## RhAl3 in P4/mmm
rev-vdW-DF2 results
mean density of states in a window of roughly ±0.4 eV centred on EF: 0.398 states/eV per atom

## HfSTe in P-6m2, no. 187
r2SCAN+rVV10 results
mean density of states in a window of roughly ±0.4 eV centred on EF: 0.474 states/eV per atom

## hexagonal GaS, 2D form, 3 ML
revPBE+D3 results
ionization potential: 5.6 eV
measured: GaS (P63/mmc): ionisation energy = 6.5 eV (ultraviolet photoemission in ultrahigh vacuum)

## GaTeCl in Pnnm, no. 58, 2D form, 2 ML
DFT-LDA results
hole eff. mass (directional harmonic avg.): 0.281 mₑ

## CdZnC4N4S4 in I-4
HSE06@PBE results
theoretical largest spacing between adjacent energy levels near the Fermi level: 4.766 eV
theoretical energy gap between occupied and unoccupied states: 4.766 eV

## MoTiSeTe3 in P3m1, no. 156
rev-vdW-DF2 results
lattice parameter along the a axis: 3.577 Å
unit-cell edge length c: 13.52 Å

## CsKPO3F in Pnma
GGA-PBEsol results
remark: doubtful
hole eff. mass (directional harmonic avg.): 5.053 mₑ

## CuZr2Sb3 in P-4m2, neutral Sb vacancy (8-fold site), 24-atom cell, from the pure elements
GGA-PBEsol results
defect formation energy: 3.5 eV

## VNbTi2Si8 in Pmm2, no. 25
DFT-LDA results
mean density of states in a window of roughly ±0.4 eV centred on EF: 0.442 states/eV per atom

## CsCl-type HgLi(1 1 0) surface, slab thickness = 9.2 Å
WC results
remark: doubtful: it includes the strain energy of another functional's geometry
surface energy σ: 0.6 J/m2

## ZnNaSb(1 0 0) surface in P4/nmm, no. 129, slab thickness = 11.0 Å
CHGNet 0.3.0 (machine-learned potential) results
surface energy σ: 0.1 J/m2

## GaInO3 in R32, no. 155, neutral O monovacancy (V_O) (next to 2 Ga and 2 In), 40 atoms per supercell
GGA-PBEsol results
average outward breathing displacement of the defect's nearest neighbours: -0.084 Å
maximum atomic displacement in the host lattice: 0.336 Å

## MoSiC2 in R3m, no. 160, substitutional Bi impurity at the Si site (Bi_Si), substitution level 1/7
GGA-PBE results
remark: doubtful: the average over energy may be far from the value at the Fermi level itself, and can even change the other way
mean density of states in a window of roughly ±0.4 eV centred on EF: 0.491 states/eV per atom

## ordered Hf0.5Ti0.5C(1 1 0) surface in P4/mmm, no. 123, slab thickness = 4.5 Å
PW91 results
remark: doubtful: it includes the strain energy of another functional's geometry
surface energy σ: 1.7 J/m2

## Re2Mo2WS10 in Cm, no. 8
PBE+D3(BJ) results
lattice parameter along the a axis: 12.14 Å
length of lattice vector b: 3.101 Å
unit-cell edge length c: 14.31 Å
mass density: 6.825 g/cm3
average nearest-neighbor distance: 2.380 Å
conventional-cell β: 105.3 °

## ordered Cd0.25Zn0.75O in P3m1, no. 156
PBE+D3(BJ) results
theoretical energy gap between occupied and unoccupied states: 0.102 eV

## Ge2Si in P3m1, (11-20) surface, 4.0 Å film, hydrogen-capped
GGA-PBEsol results
conduction band minimum below the vacuum level: 2.9 eV

## TaNb2WO8 in Cmm2
r²SCAN results
bulk modulus: 246 GPa

## NbTaSc2O8 in P2, no. 3
GGA-PBE results
remark: doubtful: it includes the strain energy of another functional's geometry
ΔH_mix relative to ScTaO4 (P2/c) and ScNbO4 (P2/c): -0.037 meV atom⁻¹

## Mo2CaSrO8 in I-4, no. 82
SevenNet-l3i5 (machine-learned potential) results
cell volume per atom: 14 A^3/atom

## ordered Li2S0.5Se0.5 in R-3m, no. 166
PET-OMat-S (machine-learned potential) results
polycrystalline shear modulus in the Voigt-Reuss-Hill approximation: 27.44 GPa
VRH-averaged elastic modulus E: 66.30 GPa
c11: 74.85 GPa
c12: 20.23 GPa
c13: 18.93 GPa
c33: 74.94 GPa

## SnSi2CGe2(1 0 0) surface in Imm2, no. 44, slab thickness = 7.5 Å
GGA-PBEsol results
work function φ: 4.8 eV

## Hf2W2N5 in C2/m, (010) surface, 4.3 Å film
GGA-PBEsol results
theoretical Eg: 0.0 eV

## defect chalcopyrite Ga2ZnS4, neutral S monovacancy (V_S), 35-atom cell, chemical potentials of the pure elements
r2SCAN+rVV10 results
remark: doubtful: it includes the strain energy of another functional's geometry
defect formation energy: 3.2 eV